formula	symmetry	functional	result	measured
monoclinic RhI2Cl	C2/c, no. 15	HSE06	calculated smallest direct gap 2.18 eV	-
monoclinic NiCoK4P4	C2/m, no. 12	r²SCAN+rVV10	calculated smallest direct gap 0.79 eV	-
monoclinic Pt2HgI6	C2/c, no. 15	HSE06	calculated smallest direct gap 2.04 eV	-
orthorhombic NbI2Br2	Immm, no. 71	HSE06	calculated smallest direct gap 1.76 eV	-
monoclinic SnCo2Cu2S5	C2, no. 5	r2SCAN	calculated smallest direct gap 0.96 eV	-
monoclinic CdSbS2Br	C2/m, no. 12	HSE06	calculated smallest direct gap 2.38 eV	-
beta-B2O3	Cmc21	PBE	calculated smallest direct gap 8.62 eV	-
monoclinic Co3Na3Ge2O10	C2/m, no. 12	r2SCAN	calculated smallest direct gap 2.18 eV	-
BiI3	P-31m	HSE06	calculated smallest direct gap 2.88 eV	BiI3 (R-3): smallest direct gap 1.96 eV (single crystal, spectroscopic ellipsometry)
tetragonal CdCs3I5	I4/mcm, no. 140	HSE06	calculated smallest direct gap 3.93 eV	-
Cs2BaSnI6	P4/mmm	HSEsol	calculated smallest direct gap 2.03 eV; density ρ 4.04 g cm⁻³	-
CsZn3AlSe5	P2221	r²SCAN+rVV10	calculated smallest direct gap 2.01 eV	-
PtSnTe	Pca21	HSE06	calculated smallest direct gap 0.37 eV	-
monoclinic Ru2SnSe2I4	C2/m, no. 12	HSE06	calculated smallest direct gap 0.83 eV	-
elpasolite CeKCs2F6	-	HSE06	calculated smallest direct gap 3.66 eV	-
monoclinic KB2AsO6	Cc, no. 9	HSE06	calculated smallest direct gap 4.83 eV	-